DFT results

Compound & Space group & System & Method & Remark & Result & experiment \\
\hline
Cd$_4$Te$_3$Se & No. 186 & - & DFT-PBEsol & - & V/N 33.2 Å3/atom & - \\
(010)-oriented Pb$_3$Sn$_2$S$_5$ surface & No. 12 & thickness t = 11.7 Å & PET-OMat-S (machine-learned potential) & - & specific surface energy 0.07 J/m² & - \\
antimony tritelluride & No. 62 & - & PBE+D3(BJ) & - & a-axis lattice constant 12.50 angstrom; lattice constant b 4.219 angstrom; c-axis length 12.01 angstrom; ρ 6.565 g/cm3; mean nearest-neighbour (NN) spacing 2.912 angstrom; average spacing between neighboring layers 6.252 angstrom & Sb2Te3 (R-3m): density = 6.5 g/cm³ (300 K) \\
In$_4$GaAs$_5$ & No. 160 & P$_{\mathrm{As}}$ defect (site 3 of 5), site fraction 1/20 & revTPSS & - & calculated gap between the highest occupied and lowest unoccupied levels 0.000 eV & - \\
(100)-oriented Li$_2$Mg surface & No. 63 & thickness t = 12.2 Å & r2SCAN+D3(BJ) & - & work function Φ 3.45 eV & - \\
BaSrTiRuO6 & P4mm & - & DFT-r2SCAN & - & DOS near E$_F$ (about ±0.4 eV) 0.161 states/eV per atom; spin polarization ratio near the Fermi energy -61.66 %; maximum local spin moment 1.434 Bohr magnetons & - \\
In6AlP5As2 & R3m & - & PET-OMAD-S (machine-learned potential) & - & stiffness matrix element C44 26.08 GPa & - \\
WMoS$_2$Se$_2$ & No. 187 & neutral Mo$_{\mathrm{W}}$ defect, vs. pure elements, 24 atoms/cell & rev-vdW-DF2 & doubtful: it includes the strain energy of another functional's geometry & defect formation energy -0.42 eV & - \\
Ga$_3$AsSb$_2$ & No. 44 & - & DFT-PBEsol & - & V/N 26.6 Å3/atom & - \\
Pt10Cd2AsP & I4/mmm & - & PET-OMat-S (machine-learned potential) & - & bulk modulus B 185 GPa & - \\
PbGeO$_2$ & No. 7 & isolated sheet, 1 monolayer & DFT (LDA) & - & ionization energy 4.92 eV & - \\
Ba2CaF6 & P-3m1 & - & WC & doubtful & hole effective mass m$_h$* harmonically averaged over directions 4.956 m₀ & - \\
hafnium monocarbide & - & (110)-oriented film, thickness ≈ 10 Å, Zr substituted for the outermost Hf & DFT-PBEsol & - & work function Φ 3.37 eV & - \\
Pb$_3$STe$_2$ & No. 139 & - & DFT-PBEsol & - & lowest ω$_{opt}$(Γ) (< 0 if imaginary) -75.34 1/cm & - \\
(110)-oriented VTaC$_2$ surface & No. 123 & thickness t = 6.5 Å & SevenNet-l3i5 (machine-learned potential) & - & specific surface energy 1.77 J/m² & - \\
chalcopyrite silver gallium diselenide & - & - & DFT-PBEsol & - & V/N 24.5 Å3/atom & volume = 24.26 Å³/atom (diffraction) \\
LiFeAs & P4/nmm & (100) surface, 7.6 Å film & vdW-DF-C09 & - & work function Φ 4.03 eV & - \\
In$_5$P$_2$As$_3$ & No. 160 & - & PET-MAD-S 1.6+D3(BJ) (machine-learned potential) & - & V/N 26.9 Å3/atom & - \\
(100)-oriented Ga$_2$PAs surface & No. 31 & thickness t = 4.0 Å & DFT-PBE & - & specific surface energy 0.45 J/m² & - \\
Hf2AlRu3 & P-3m1 & - & DFT-PBEsol & - & intraband plasma frequency ω$_p$ (E ∥ c) 4.822 eV; direction-averaged ρλ 15.94 10⁻¹⁶ Ω m²; basal-plane resistivity scaling figure of merit (ρ$_{0λ}$) 18.71 10⁻¹⁶ Ω m²; ρλ product along [001] 12.31 10⁻¹⁶ Ω m²; mixing energy relative to HfRu and AlRu in the Pm$\bar{3}$m structure -35.46 meV per atom; ν (Hill average) 0.299 & - \\
(010)-oriented SnSiO$_4$ surface & No. 14 & thickness t = 6.8 Å & DFT-PBEsol & - & ionization energy 7.92 eV & - \\
TaMoCo$_6$ & No. 123 & Sc$_{\mathrm{Ta}}$ defect, site fraction 1/4 & DFT-PBEsol & - & a-axis lattice constant 5.047 angstrom; c-axis length 3.559 angstrom; average bond length at the dopant site (12 nearest neighbors) 2.566 angstrom; ΔV$_{atom}$/V$_{atom}$ 0.234 % & - \\
monoclinic AlNbO4 & C2/m & (100) surface, 5.8 Å film & SevenNet-0 (machine-learned potential) & - & specific surface energy 0.61 J/m² & - \\
Mg$_4$Ge$_2$SnSiN$_8$ & No. 1 & - & DFT (LDA) & - & electron band mass 0.27 m₀ & - \\